Computed values

CsGeCl3 (cesium germanium trichloride) (R3m, #160) / PET-OMAD-S (machine-learned potential) / bulk modulus: 11 GPa
KNa2SbI6 (P4/m, #83) / r2SCAN meta-GGA / computed smallest direct gap: 0.552 eV
ilmenite-type MnGeO3 (R-3) / PET-OMat-S (machine-learned potential) / volume: 10.9 Å³/atom; vs expt.: MnGeO3 (Pbca): volume 12.20 Å³/atom (diffraction)
ScBi2FeO6 (R3, #146), ε_biax = -2% in the (0001) plane / SevenNet-0 (machine-learned potential) / volume: 13.1 Å³/atom
Co (cobalt) (Fm-3m, #225) / SevenNet-0 (machine-learned potential) / shear modulus (Hill average): 56.41 GPa / Young's modulus (Hill average): 146.7 GPa / elastic constant C11: 168.6 GPa / elastic constant C12: 99.55 GPa / elastic constant C44: 78.39 GPa / Poisson's ratio (Hill average): 0.300; vs expt.: Young's modulus 199.7 GPa (β (fcc), 298 K), C11 225 GPa (298 K), C12 160 GPa (298 K), C44 92 GPa (298 K), Poisson's ratio 0.337 (β (fcc), 298 K); Co (P63/mmc): shear modulus 76.532 GPa
Nb2Cd3Sb4 (P-43m, #215) / MS2 / density of states within about 0.2 eV of the Fermi level: 0.765 states/eV per atom
CoSnO3 (cobalt metastannate) (R-3, #148) / PET-OMat-S (machine-learned potential) (remark: not the ground state) / volume: 11.8 Å³/atom
CuZr (Pm-3m), +1% uniaxial strain along [110], other dimensions held / SevenNet-0 (machine-learned potential) / energy relative to the unstrained cell: 0.838 meV/atom / uniaxial stress, positive in tension: 1.531 GPa
LaMn2F11 (I4/mcm, #140) / PBE+U / formation energy: -3.04 eV/atom
NbVC2 (P4/mmm, #123) / DFT (PBEsol) / formation energy: -0.50 eV/atom
PbSe (lead selenide), nanosheet, +1% equibiaxial in-plane strain / DFT-LDA / mean electron effective mass: 0.11 m_e
Hf2Sn2S7Te (Cm, #8), at 6 GPa / rev-vdW-DF2 / volume: 21.9 Å³/atom